Simulation summary

Zn4Pt3Ni (Cmmm) / DFT-r2SCAN / theoretical density 13.82 g/cm^3 / decomposition energy ΔEd (compound minus competing phases) 13 meV per atom / E_coh 3.98 eV atom⁻¹ / DOS at the Fermi level 0.23 per eV per atom
Rh2Hf7B11 (Pmmm) / DFT-r2SCAN / E_form -1.03 eV atom⁻¹
beta-ZrSi (Cmcm) / DFT-r2SCAN / cell volume per atom 17.6 A^3/atom [measured: volume = 17.49 Å³/atom (diffraction)]
Pt2AsTe3 (C2/m) / DFT-r2SCAN / E_form -0.38 eV atom⁻¹
Mo3Sb4Te3 (Im-3m) / r2SCAN+rVV10 / bulk modulus K 114 GPa
PbTi6C5 (P63/mmc) / DFT-r2SCAN / total magnetic moment per atom 0.00 μB per atom
Ga2Ta2C (P63/mmc) / DFT-r2SCAN / total magnetic moment per atom 0.00 μB per atom
MgPrCsTe3 (Cmcm) / r2SCAN+rVV10 (remark: 4f moments left out) / total magnetic moment per atom 0.00 μB per atom
Ca3Bi2Al2O3 (R32) / DFT-r2SCAN / cell volume per atom 22.1 A^3/atom
IrSrBaLiO6 (P4/nmm) / DFT-r2SCAN / theoretical density 6.84 g/cm^3 / E_coh 4.98 eV atom⁻¹ / DOS at the Fermi level 0.466 per eV per atom
MgCdZn2Se4 (I-4) / DFT-HSE06 / theoretical bandgap 2.47 eV
BiSbO7Se (P-3) / r2SCAN+rVV10 / G 24 GPa / tensile modulus 64 GPa
titanium(II) telluride (TiTe) (P63/mmc) / DFT-r2SCAN / E_form -0.76 eV atom⁻¹
Be2SiC2 (P-4m2), pH: 7 / a Pourbaix diagram (r2SCAN, with tabulated energies of ions and oxides) / Pourbaix decomposition energy at pH 7 and 0 V 2.21 eV atom⁻¹ / atomic fraction lost to dissolution or gas evolution at pH 7 and 0 V (excluding O and H) 40 % / V(O-containing solid products)/V(parent) at pH 7, E = 0 V 1.9
As23Se2S24Br23 (P1), no spin / HSE06+D3 / theoretical bandgap 1.67 eV
CaBaNI (R3m) / DFT-r2SCAN / high-frequency dielectric constant ε∞ (r2SCAN) 5.45